First-principles data

r2SCAN-L predicts that antifluorite dimagnesium germanide (Fm-3m) has a volume of 21.2 Å³/atom. WC predicts that CdMgS2 (R3m) has a volume of 24.0 Å³/atom. OFR2 predicts that AsIn4P3 (Pm-3m) (uniaxial [110] strain of -1%) has a volume of 21.0 Å³/atom. SCAN+rVV10 gives In2O5Zn2 (R3m) a hole mass (harmonic mean over directions) of 1.990 m_e. DFT-LDA predicts that K2Na2OSe (P4mm) (biaxially strained by -1.6% in the (100) plane) has a volume of 20.2 Å³/atom. DFT-LDA gives rutile GeO2 (P42/mnm) (+2% uniaxial strain along [110], other dimensions held) (remark: without LO-TO splitting) a top optical phonon of 821 cm-1. In the lab, unstrained GeO2 (rutile, P42/mnm) shows a highest zone-centre phonon of 870 cm⁻¹ (single crystal, B2g, Raman). RS-DDH gives Al3BN4 (P-43m) (at 3 GPa) a theoretical smallest direct gap of 5.169 eV. r2SCAN meta-GGA predicts that In3SnZn2 (P4/mmm) has a density of 7.305 g/cm³, a mean distance to the nearest neighbour of 3.047 Å, a lattice constant a of 3.245 Å, a lattice constant c of 12.82 Å and a mean distance from the In site to its first shell of neighbours of 3.010 Å. DFT (PBEsol) gives BiInO3 (Pmc21) a highest zone-centre vibration of the computed cell of 612.3 cm⁻¹. DFT (PBEsol) gives FeNi7 (Fm-3m) a net moment of 0.90 μB/atom. DFT (PBEsol) gives CaOS3Sr3 (P4/mmm) a mean electronic relative permittivity of 4.833, a long-wavelength refractive index (mean over directions) of 2.198 and a birefringence (extraordinary less ordinary index) of -0.001. DFT-LDA predicts that RbLi2PBr6 (R-3) has a hole mass (harmonic mean over directions) of 2.018 m_e. r2SCAN meta-GGA gives LaP4Y3 (Pm-3m) a shear modulus (Hill average) of 58.63 GPa, a Young's modulus (Hill average) of 143.0 GPa, a highest zone-centre vibration of the computed cell of 285.8 cm⁻¹, an energy of mixing from LaP and YP in the Fm-3m structure of 41.75 meV/atom, a Poisson's ratio (Hill average) of 0.220 and a longitudinal speed of sound in a polycrystal of 5.996 km/s. DFT-LDA gives Fe3Ga (Immm) a density of states within about 0.2 eV of the Fermi level of 1.204 states/eV per atom, a mean Fermi velocity of 1.803 10⁵ m/s, a spin polarisation near the Fermi level of -1.36 % and a largest spin moment on one atom of 1.762 μB. Experiment gives Fe3Ga (Fm-3m) an ordered moment of 2.5 μB (for Fe). rSCAN predicts that P2ScY (R-3m) has a density of states within about 0.2 eV of the Fermi level of 0.097 states/eV per atom. r2SCAN meta-GGA gives LiCuS (F-43m) a volume of 14.1 Å³/atom.